Computed values

crystal	symmetry	system	functional	remark	result	observed
NbScSi2	Pmn21	biaxially strained by +2.4% in the (010) plane, cell otherwise fixed	PBEsol	-	mean distance to the nearest neighbour 2.561 Å; shortest distance from Si to its first shell of neighbours 2.454 Å; longest distance from Si to its first shell of neighbours 2.965 Å	-
In3GaTe4	I422	+1.5% biaxial strain in the (001) plane	PET-MAD-S 1.6 (machine-learned potential)	-	volume 32.9 Å³/atom	-
MnHgF3	Cmcm	-	r2SCAN	-	calculated gap between filled and empty bands at the mesh's k-points, which can be wider than the band gap (0 if under 0.1 eV) 0.00 eV	-
SnZrS4	-	nanosheet	HSE06@PBE	-	calculated smallest direct gap 1.770 eV	-
Mn3LaSi2	P6/mmm	-	PBEsol	-	density 6.597 g/cm³; mean distance to the nearest neighbour 2.513 Å; lattice constant a 5.325 Å; lattice constant c 3.689 Å; mean distance from the Mn site to its 8 nearest neighbours 2.532 Å	-
Al2GaScN4	P3m1	-	PBE	-	mean electron mass 0.26 m_e	-
Ag3InO2	Cmce	biaxially strained by -1.5% in the (100) plane, cell otherwise fixed	PBE+D3(BJ)	-	density of states within about 0.4 eV of the Fermi level 0.133 states/eV per atom	-
GeSb2Te4	-	sheet	PBEsol	doubtful	ionization energy 4.67 eV	-
TiSiC2	P3m1	-	LDA	doubtful	hole mass (harmonic mean over directions) 0.700 m_e	-
MoTaSeTe3	-	nanosheet	rev-vdW-DF2	doubtful	work function 4.96 eV	-
tungsten trioxide (WO3)	P21/c	-	WC	-	mean electron mass 0.62 m_e	-
europium(II) hydride (EuH2)	Pnma	biaxial ε∥ = -0.75%, (001) plane	SevenNet-l3i5+D3(BJ) (machine-learned potential)	-	volume 12.8 Å³/atom	unstrained EuH2 (Pnma): volume = 14.20 Å³/atom (diffraction)
In2AsSb	P3m1	-	PBEsol	-	volume 31.3 Å³/atom	-
Ru2Pt2GeSi3	Pm	biaxial ε∥ = +3%, (001) plane	rSCAN	-	calculated band gap 0.00 eV	-
hexagonal germanium dioxide	-	-	SevenNet-l3i5 (machine-learned potential)	-	energy relative to the P41212 structure -0.61 meV/atom	-
sulfur (S)	P3221	-	rev-vdW-DF2	without LO-TO splitting	top optical phonon 478 cm-1	S (orthorhombic (rhombic), Fddd): highest zone-centre phonon = 473 cm⁻¹ (polycrystal, 300 K, Raman-active Ag internal mode, Raman scattering)
B2 AuMg	Pm-3m	-	revPBE	-	volume 18.5 Å³/atom	volume = 17.31 Å³/atom (diffraction)
Cr2AgYO6	Pmn21	-	PBE+U	-	volume 11.2 Å³/atom	-
AlGa5N2P4	Cm	-3% [010] uniaxial strain	MACE-MPA-0 (machine-learned potential)	-	volume 17.3 Å³/atom	-
Ga4TeSe2S	P3m1	+1% uniaxial strain along [11-20]	PBE+D3(BJ)	-	mean transverse strain -0.231 %	-
Sn3Ti3N8	P-6	-	PBEsol	doubtful	volume 15.2 Å³/atom	-
BiSb3Pb4O14	R-3m	-	MACE-MPA-0+D3(BJ) (machine-learned potential)	-	energy of formation -1.19 eV/atom	-
BP	P-6m2	+2% biaxial strain in the (0001) plane	rev-vdW-DF2	-	volume 16.6 Å³/atom	unstrained BP (F-43m): volume = 11.68 Å³/atom (diffraction)
petedunnite (ZnCaSi2O6)	C2/c	-	PBEsol+D3(BJ)	doubtful: it includes the strain energy of another functional's geometry	energy of formation -2.70 eV/atom	-